Calculated properties

At the r2SCAN+rVV10 level, SrNi7C32O32 [R3, rhombohedral] (spin-unpolarized) shows a calculated band gap Eg of 0.00 eV.

At the r2SCANh level, Ba8Sr8PbTi15O48 [Imm2, orthorhombic] shows a calculated band gap Eg of 3.16 eV.

At the HSE06 level, Dion–Jacobson RbSr2Nb3O10 shows a calculated band gap Eg of 2.91 eV.

According to HSE06, ZnSb2O6 [P4_2/mnm, tetragonal] has a calculated band gap Eg of 2.84 eV. When it is measured, the optical gap is 3.38 eV (the weak onset of a forbidden direct transition, at an unstated temperature, from a Tauc plot, on a single crystal).

According to HSEsol, Cd2Sn2As3P [C2, monoclinic] has a calculated band gap Eg of 0.50 eV.

According to r2SCAN, Hf6InN [R-3, rhombohedral] has a calculated band gap Eg of 0.00 eV.

At the HSE06 level, Ca3Al2O6 [R-3m, rhombohedral] shows a calculated band gap Eg of 4.69 eV.

At the HSE06 level, AgCdGaTe3 [Cm, monoclinic] shows a calculated band gap Eg of 0.74 eV.

At the G0W0 with spin-orbit coupling level, Cd2AuGaSe4 [I-42m, tetragonal] shows a calculated band gap Eg of 0.72 eV.

At the r2SCAN+rVV10 level, K2SnP2 [Ibam, orthorhombic] shows a calculated band gap Eg of 1.61 eV.

According to HSE06, CaLaFeSnO6 [Pc] has a calculated band gap Eg of 3.54 eV.

According to r2SCAN, Tl5Ag4Te4 [I4/m, tetragonal] has a calculated band gap Eg of 0.00 eV.

According to B3LYP, Zn8In7GaP8S8 [R3m] has a calculated band gap Eg of 1.85 eV.

At the HSE06 level, Hg2In2S [R-3m, rhombohedral] shows a calculated band gap Eg of 0.00 eV.

At the HSE06 level, L-Mg2NF shows a calculated band gap Eg of 3.63 eV.

At the HSE06 level, SnB4O7 [Pmn2_1, orthorhombic] shows a calculated band gap Eg of 4.77 eV.

According to HSE06, MgZn4Te5 [P3m1, trigonal] has a calculated band gap Eg of 2.17 eV.

At the HSE06+D3 level, LaSnO [P4/nmm] shows a calculated band gap Eg of 0.00 eV.

At the r2SCAN level, Zr3Pd15Si2 [P4/mmm, tetragonal] shows a calculated band gap Eg of 0.00 eV.

According to an optimally tuned hybrid, Mg3BN3 [P63/mmc] has a calculated band gap Eg of 3.37 eV.

At the r2SCAN+rVV10 level, periclase (MgO) shows a calculated band gap Eg of 5.70 eV. In experiments on it, the band gap is 7.7 eV (rock salt).

At the r2SCAN level, KCuPdSe5 [P2_1/m, monoclinic] shows a calculated band gap Eg of 1.15 eV.

At the PBEsol level, Hf2CN [R-3m, rhombohedral] shows a calculated band gap Eg of 0.00 eV.

According to G0W0 with spin-orbit coupling, baddeleyite-type NbON has a calculated band gap Eg of 2.49 eV. Experimentally, NbON (P21/c) has a band gap of 2.1 eV (film).